Mo₃TiCN₃ [P3m1] (+0.8% (0001) biaxial strain) was studied in r2SCAN meta-GGA, where its a equals 2.899 Å, its c-axis length equals 11.17 Å, its crystallographic density Dx equals 7.960 g/cm³, its mean nearest-neighbour distance equals 2.162 Å, its shortest Mo–neighbor distance in the first coordination shell equals 2.144 Å and its longest center-to-vertex distance in the Mo coordination polyhedron equals 2.253 Å.
Bi₂Fe₂Sr [I4/mmm] was studied in GGA-PBEsol, where its magnetic moment equals 0.99 μ_B/atom.
As measured, unstrained SrCl2 (Fm-3m) has a band gap of 7.5 eV (Cl K and L2). fluorite-type SrCl2 [Fm-3m] (+1% biaxial strain in the (001) plane) was studied in HSE06+D3(BJ)-ATM, where its theoretical Eg (direct) equals 6.748 eV.
Hf₂PbBaO₆ [P4/mmm] was studied in DFT-LDA, where its shear modulus (VRH average) equals 103.2 GPa, its VRH Young's modulus equals 262.3 GPa, its elastic stiffness constant C11 equals 375.8 GPa, its elastic stiffness constant C12 equals 99.47 GPa and its elastic stiffness constant C13 equals 94.52 GPa.